[DFT (PBE)] beta-quartz GeO₂ (P6₂22, no. 180), at 6 GPa: average volume per atom = 16 Å³ per atom [lab value: GeO2 (P42/mnm) at ambient pressure: volume = 9.23 Å³/atom (diffraction)]
[MACE-MPA-0 (machine-learned potential)] orthorhombic InS: average volume per atom = 25 Å³ per atom [lab value: volume = 23.29 Å³/atom (diffraction)]
[PBE+U] Li5Ag3MnO6 (Cc): average volume per atom = 12 Å³ per atom
[DFT (PBE)] barium copper sulfide Ba₂CuS₃ (P6̄, no. 174): average volume per atom = 36 Å³ per atom
[SevenNet-l3i5 (machine-learned potential)] beryllium cobalt oxide BeCo₂O₃ (Imm2, no. 44), -3% biaxial strain in the (001) plane: average volume per atom = 10 Å³ per atom
[PBE+U] iron mercury oxide Fe₆HgO₈ (Fm3̄m, no. 225): average volume per atom = 15 Å³ per atom
[DFT (PBEsol)] yttrium scandium aluminum nitride YScAlN₃ (Imm2, no. 44), -1% biaxial strain in the (010) plane: average volume per atom = 11 Å³ per atom
[WC] niobium arsenide NbAs (I4₁md, no. 109): average volume per atom = 17 Å³ per atom [lab value: volume = 17.39 Å³/atom (diffraction)]
[r2SCAN+rVV10] SbNiS3 (C2/m), at 4.5 GPa: average volume per atom = 18 Å³ per atom
[PET-OMat-S (machine-learned potential)] Cd₂Sc₂InGaO₈ (C2/m, no. 12), -2% biaxial strain in the (010) plane: average volume per atom = 13 Å³ per atom
[SevenNet-l3i5 (machine-learned potential)] barium aluminum zirconium oxide BaAl₂ZrO₆ (I4̄2m, no. 121): average volume per atom = 11 Å³ per atom
[vdW-DF] cubic ZrN, +3% biaxial strain in the (110) plane: average volume per atom = 13 Å³ per atom [lab value: unstrained ZrN (Fm-3m): volume = 11.99 Å³/atom (diffraction)]
[rVV10] tin oxide SnO (Pmn2₁, no. 31), +2.4% biaxial strain in the (010) plane: average volume per atom = 20 Å³ per atom [lab value: unstrained SnO (P4/nmm): volume = 17.48 Å³/atom (diffraction)]
[PET-OMAD-S (machine-learned potential)] Sr₂Hg₄CdTl intermetallic (R3̄m, no. 166): average volume per atom = 26 Å³ per atom
[WC] InGa₂As₂Sb (P3m1, no. 156): average volume per atom = 27 Å³ per atom
[CHGNet 0.3.0 (machine-learned potential)] tantalum silicide TaSi₂ (Fddd, no. 70): average volume per atom = 15 Å³ per atom [lab value: TaSi2 (P6422): volume = 14.47 Å³/atom (diffraction)]